HSE06 hybrid DFT predicts that monoclinic ZrW2O8 (space group C2/c, monoclinic) has a volume of 13.1 Å^3/atom. In the lab, ZrW2O8 (P213) shows a volume of 17.44 Å³/atom (diffraction). r2SCAN meta-GGA gives thiospinel MgZr2S4 a bulk modulus of 87 GPa. HSE06 hybrid DFT predicts that Zr4O5N2 (space group Aea2) has a theoretical bandgap energy of 3.84 eV. r2SCAN+U gives LuCu2O4 (space group I41/a) a volume of 10.5 Å^3/atom.